Task: estimate the DFT (PBEsol) result for rhombohedral ordered Ge₀.₃₇₅Si₀.₆₂₅ in R3m.
Answer: average volume per atom 21 A^3/atom

Task: estimate the HSE06@PBE result for GaAl2N3 in P3m1.
Answer: calculated energy gap 4.3 eV
As measured, GaAl2N3 (alloy, P63mc) has a band gap of 4.87 eV (film, optical transmittance and reflectance).

Q: What does PBE0@PBE give for monoclinic Ga₃AlSbPAs₂ in Pm?
A: The calculated lowest direct band-gap energy E_dir is 1.892 eV.

Q: What does DFT (PBEsol) give for rhombohedral ZrSiC₂ in R3m (biaxially strained by +1.5% in the (0001) plane)?
A: The calculated energy gap is 1.0 eV.

Q: What does PBE+D3(BJ) give for Bi2Te2Se in R-3m (-4.5% biaxial strain in the (0001) plane)?
A: The elastic strain energy is 30.96 meV atom⁻¹ and the ⟨σ∥⟩ (tension positive) is -3.635 GPa.

Q: What does DFT (PBEsol) give for rhombohedral Bi₂RuFeO₆ in R3 (biaxially strained by -2% in the (112̄0) plane)?
A: The largest single-site spin moment (m_max) is 3.568 Bohr magnetons, the elastic strain energy is 3.528 meV atom⁻¹ and the ⟨σ∥⟩ (tension positive) is -2.215 GPa.

Q: What does DFT (PBEsol) give for NaLaAg2Zn2 in Cm?
A: The lattice constant a is 10.40 angstrom, the lattice parameter b is 4.663 angstrom, the length of lattice vector c is 7.243 angstrom, the mass density is 6.611 g cm⁻³, the mean nearest-neighbour distance is 2.768 angstrom and the lattice parameter β (conventional cell) is 133.4 degrees.

Task: estimate the DFT (PBE) result for γ-Si₃N₄ in Fd3̄m (external pressure of 20 GPa).
Answer: ΔH relative to I4̄3d -112.9 meV atom⁻¹

Q: What does r2SCAN meta-GGA give for cubic YHo₃N₄ in Pm3̄m?
A: The largest single-site spin moment (m_max) is 3.941 Bohr magnetons.

Task: estimate the DFT (PBEsol) result for tetragonal IrCoNiAl₃ in P4mm.
Answer: ab-plane ρ × λ 11.94 10⁻¹⁶ Ω m² and out-of-plane (c-axis) ρλ product 14.55 10⁻¹⁶ Ω m²

Task: estimate the GFN1-xTB (tight binding) result for wurtzite SiGe in P63mc.
Answer: calculated lowest direct band-gap energy E_dir 1.049 eV

Task: estimate the DFT (PBE) result for Sb in Im-3m.
Answer: DOS within ~0.2 eV of EF 0.635 states/eV per atom

Task: estimate the PW91 result for orthorhombic La₄Mn₃FeSi₄ in Pmm2 (remark: doubtful: it includes the strain energy of another functional's geometry).
Answer: ΔEf -0.5 eV atom⁻¹

Q: What does GW (G0W0 from PBE) give for MgO in Fm-3m?
A: The calculated energy gap is 7.3 eV.
Experiment gives it a band gap of 7.8 eV (direct).

Task: estimate the DFT (PBE) result for hexagonal Cu₂CdSn in P6̄m2 (biaxially strained by +1.2% in the (112̄0) plane).
Answer: DOS within ~0.2 eV of EF 0.464 states/eV per atom, mean Fermi speed 9.489 10⁵ m/s and ⟨σ∥⟩ (tension positive) 0.568 GPa

Task: estimate the DFT (PBE) result for rhombohedral MgHgZn₃Se₅ in R3m.
Answer: mass density 5.288 g cm⁻³, mean nearest-neighbour distance 2.516 angstrom, lattice constant a 4.159 angstrom, length of lattice vector c 51.30 angstrom and average of the 4 shortest interatomic distances from the Se site 2.556 angstrom

Q: What does PET-OMat-S+D3(BJ) (machine-learned potential) give for hexagonal ordered InSe₀.₅S₀.₅ in P6₃mc?
A: The elastic stiffness c44 is 8.77 GPa and the VRH Poisson's ratio is 0.304.

Task: estimate the HSE03 result for trigonal YAlP₂ in P3m1 (cell parameters taken from InAlP₂).
Answer: calculated energy gap 1.8 eV

Task: estimate the DFT (PBE) result for L10 FePd.
Answer: ΔEf -0.1 eV atom⁻¹

Task: estimate the DFT (PBEsol) result for tetragonal Hf₂HF in P4̄m2 (external pressure of 6 GPa).
Answer: DOS within ~0.2 eV of EF 0.484 states/eV per atom and mean Fermi speed 3.366 10⁵ m/s

Task: estimate the HSE06@PBE result for orthorhombic ordered In₀.₂Ga₀.₈N in Imm2.
Answer: calculated energy gap 1.9 eV
As measured, In0.2Ga0.8N (alloy, P63mc) has a band gap of 2.4 eV (film, 298 K, n-type, corrected for Fermi energy using interpolated electron mass, resonant Raman scattering).

Q: What does DFT (PBE) give for tetragonal Ba₂Ca₃As₂O₂ in I4/mmm (remark: doubtful: it includes the strain energy of another functional's geometry)?
A: The ΔEf is -1.8 eV atom⁻¹.

Task: estimate the MACE-MPA-0+D3(BJ) (machine-learned potential) result for W2Mo2S7Se in Cm (-0.5% uniaxial strain along [001]).
Answer: elastic strain energy 0.363 meV atom⁻¹ and tension-positive uniaxial stress -1.243 GPa

Q: What does optB88-vdW give for rhombohedral ordered Ga₀.₈Al₀.₂N in R3m?
A: The ΔEf is -0.8 eV atom⁻¹.

Task: estimate the DFT-LDA result for tetragonal ordered Hf₀.₄Ti₀.₆N in I4/mmm.
Answer: DOS within ~0.2 eV of EF 0.381 states/eV per atom

Q: What does rev-vdW-DF2 give for a free-standing 2D crystal of Ge₂MnS₄?
A: The magnetic moment is 0.4 Bohr magnetons per atom.

Q: What does DFT (PBE) give for rhombohedral CaLa₂TiO₆ in R3̄?
A: The lowest q = 0 optical phonon frequency ν_opt (minus sign if imaginary) is 47.38 cm⁻¹, the direction-averaged optical dielectric constant is 5.090, the long-wavelength index of refraction (isotropic average) is 2.256 and the linear birefringence (e-ray index minus o-ray index) is -0.040.

Task: estimate the DFT (PBE) result for NaCl-type HfC.
Answer: average volume per atom 13 A^3/atom

Task: estimate the DFT (PBE) result for diamond cubic Sn.
Answer: incompressibility 36 GPa
In experiments on it, the bulk modulus is 42.5 GPa (semiconducting form).

Q: What does DFT (PBE) give for rhombohedral In₂AlGaSb₄ in R3m?
A: The lattice constant a is 4.545 angstrom, the length of lattice vector c is 44.61 angstrom, the mass density is 5.077 g cm⁻³ and the mean nearest-neighbour distance is 2.740 angstrom.

Q: What does PET-OMat-S (machine-learned potential) give for cubic Au₃Sn in Fm3̄m (cell parameters taken from Au₃Pb) (remark: without LO-TO splitting)?
A: The highest optical phonon frequency at Γ is 77 cm⁻¹.

Q: What does DFT-LDA give for Te in Pm-3m (at 4 GPa)?
A: The average volume per atom is 29 A^3/atom.
In experiments on Te (P3221) at ambient pressure, the volume is 33.77 Å³/atom (diffraction).